tetrataenite (NiFe), +2% isotropic strain within the (001) plane by DFT (LDA) => volume per atom 10.6 A^3/atom [observed: unstrained NiFe (P4/mmm): volume = 11.49 Å³/atom (diffraction)]
TiPd2Hg [Fm-3m] by PET-OMAD-S (machine-learned potential) => volume per atom 16.0 A^3/atom
Al6PtCo [P-6m2, No. 187] by RPBE => volume per atom 15.5 A^3/atom
ordered NiGe0.25Si0.75 [R3, No. 146], +0.5% isotropic strain within the (0001) plane by DFT (LDA) => volume per atom 11.2 A^3/atom
WSnS4 [Imma, No. 74], +0.5% isotropic strain within the (001) plane by PET-OMAD-S (machine-learned potential) => volume per atom 22.3 A^3/atom
Pt2EuCP [Cmcm, No. 63] by PBE+U => volume per atom 17.0 A^3/atom
Ga4NP3 [P-4m2, No. 115] by DFT (PBE) => volume per atom 18.3 A^3/atom
ordered Cd0.4Zn0.6O [Imm2, No. 44] by DFT (PBE) => volume per atom 14.0 A^3/atom